Li₃Os₃PdO₈ (space group R-3m, #166) / DFT (LDA) / total magnetic moment per atom 0.2 μ_B/atom
Ca₂MnVO₆ (space group I4/mmm, #139) / PBE+U / mean atomic volume 11 Å³ per atom
TlF (space group Pm-3m, #221) / WC / computed min. direct gap 1.478 eV
Ta₂Nb₄S₁₅ (space group Cm, #8) / DFT-PBEsol / enthalpy of formation -0.7 eV atom⁻¹
cubic CaTiO₃ (space group Pm-3m, #221) / GW (G0W0 from LDA) / computed min. direct gap 3.888 eV [observed: CaTiO3 (orthorhombic perovskite, Pnma): smallest direct gap 3.5 eV (Gamma-Gamma, approximate)]
ordered Ga₀.₂Sc₀.₈N (space group R3m, #160) / PET-OMat-S (machine-learned potential) / C44 35.20 GPa
RuCoNiSi₆ (space group I4mm, #107) / DFT-PBEsol / enthalpy of formation -0.5 eV atom⁻¹
Al2PSb (space group R3m) / DFT-PBE / lowest optical phonon frequency at Γ (imaginary shown as negative) 74.90 cm^-1
wurtzite CdSe (space group P63mc) / DFT-PBEsol / ρ 5.627 g/cm3 / mean nearest-neighbour distance 2.636 Å / cell length a 4.307 Å / lattice parameter c 7.030 Å / average of the 4 shortest interatomic distances from the Cd site 2.637 Å [observed: density 5.74 g/cm³ (300 K), a = 6.05 Å]
MoSeTe, nanosheet, both in-plane lattice constants changed by +2% / DFT-PBEsol / lowest optical phonon frequency at Γ (imaginary shown as negative) 136.3 cm^-1
SnSi4C5 (space group R3m), +1% biaxial strain in the (0001) plane, other dimensions held / SevenNet-l3i5 (machine-learned potential) / E_strain 3.754 meV/atom / avg. in-plane stress (+ = tension) 5.105 GPa
NaCrSe₂ (space group R-3m, #166) / DFT-PBEsol (remark: without LO-TO splitting) / highest-frequency Γ mode without LO–TO splitting 265 cm^-1
PbHgBr₄, nanosheet, in the unit cell of CdHgBr₄ / DFT-PBEsol / mean nearest-neighbour distance 2.845 Å / z_max − z_min of the atomic positions 3.597 Å / average of the 6 shortest interatomic distances from the Pb site 2.977 Å
Lu₂Si₂O₇ (space group C2/m, #12) / DFT-PBEsol / ρ 6.255 g/cm3 / mean nearest-neighbour distance 1.736 Å / cell length a 6.736 Å / lattice constant b 8.820 Å / lattice parameter c 4.734 Å / β angle of the conventional unit cell 102.1 ° [observed: density 6.23 g/cm³ (thortveitite type, monoclinic), a = 6.762, b = 8.835, c = 4.711 Å (293 K, X-ray diffraction, on the paper's own axes)]
TiSiO4 (space group Cmmm) / MACE-MPA-0 (machine-learned potential) / incompressibility 248 GPa
fluorite-type Al₂Cu, (001) plane strained biaxially by -3% / DFT-PBEsol / mean atomic volume 15 Å³ per atom [observed: unstrained Al2Cu (I4/mcm): volume 14.96 Å³/atom (diffraction)]
T1-phase NaNbO3 (space group Cmcm), -4.5% biaxial strain in the (001) plane, other dimensions held / DFT-PBE / computed band gap Eg 1.8 eV [observed: unstrained NaNbO3 (Pbcm): band gap 3.4 eV (approximate typical value)]
CoPd (space group R-3m, #166), +1.5% axial strain in the [0001] direction / MEAM (force field) / E_strain 2.929 meV/atom / axial stress under uniaxial loading (tensile positive) 4.795 GPa
ordered K₀.₅Na₀.₅AlTe₂ (space group I422, #97), -3% axial strain in the [001] direction / DFT-PBEsol / mean atomic volume 29 Å³ per atom
IrMn (space group P4/mmm, #123), -3% axial strain in the [110] direction / DFT (LDA) (remark: doubtful) / total magnetic moment per atom 0.3 μ_B/atom
AuCu₃Sn₄ (space group C2, #5) / PET-MAD-S 1.6 (machine-learned potential) / enthalpy of formation 0.0 eV atom⁻¹
spinel MgRh2O4 (space group Fd-3m) / DFT-PBEsol / lowest optical phonon frequency at Γ (imaginary shown as negative) 173.6 cm^-1 / birefringence Δn (ne − no) 0.000
ZrVC₂ (space group P4/mmm, #123) / DFT-PBEsol / ρ 6.375 g/cm3 / mean nearest-neighbour distance 2.191 Å / cell length a 3.143 Å / lattice parameter c 4.381 Å / average of the 6 shortest interatomic distances from the Zr site 2.212 Å
ordered In₀.₂₅Al₀.₇₅N (space group P3m1, #156), at p = 6 GPa / PET-OMat-S (machine-learned potential) / mean atomic volume 12 Å³ per atom
ordered Sn₀.₅Ge₀.₅Bi₂Te₄ (space group C2/m, #12), (001) plane strained biaxially by -0.75% / GFN1-xTB (tight binding) (remark: doubtful: it relaxed to a cell whose proportions differ from the given one's by over 8%) / mean atomic volume 28 Å³ per atom
TiNiCuLi (space group P4mm, #99) / DFT-PBE / Fermi-surface average of vF 3.245 10⁵ m/s
CoNi₃Ge₂Si₂ (space group Pm, #6), (001) plane strained biaxially by +0.5% / DFT-r2SCAN / DOS near EF (about ±0.2 eV) 0.264 states/eV per atom
low cristobalite (SiO₂) / DFT-HSE06 / computed band gap Eg 7.4 eV [observed: SiO2 (phase not stated): band gap 9.0 eV (300 K)]
TiMoCN (space group P3m1, #156), +1% axial strain in the [1-100] direction / DFT-r2SCAN / DOS near EF (about ±0.2 eV) 0.345 states/eV per atom
MnFePtNi (space group Pmmm, #47), +1.6% axial strain in the [100] direction / DFT-PBE / DOS near EF (about ±0.2 eV) 1.112 states/eV per atom / spin polarization near the Fermi level -36.40 % / maximum local spin moment 3.311 μB / E_strain 1.463 meV/atom / axial stress under uniaxial loading (tensile positive) 2.306 GPa
HfZrTi2O8 (space group C222) / RPBE (remark: doubtful: it includes the strain energy of another functional's geometry) / enthalpy of formation -3.1 eV atom⁻¹
MgSiN₂ (space group P3m1, #156), (0001) plane strained biaxially by +1% / GW (G0W0 from PBE) / computed min. direct gap 2.637 eV [observed: MgSiN2 (Pna21): smallest direct gap 6.35 eV (film, optical transmittance)]